With r²SCAN, against HSE06's band edges, we obtain for interstitial Cl in YAl3O6 [C2/c] a donor transition level below the conduction band minimum of 3.82 eV, a deepest defect transition level, from the nearer of the VBM and CBM of 2.57 eV and an acceptor transition level relative to the valence band maximum of 2.57 eV.

With vdW-DF3-opt2, we obtain for monoclinic B2S3 [#8] a mean atomic volume of 23.4 Å³/atom. Measurements on B2S3 (P21/c) find a volume of 20.04 Å³/atom (diffraction).

With HSE, we obtain for tetragonal Zn4Se3Br2 [#119] a theoretical direct gap Eg^dir of 2.97 eV.

With r²SCAN, we obtain for rhombohedral Mg2AlB5 [#166] a theoretical band-gap energy of 0.00 eV.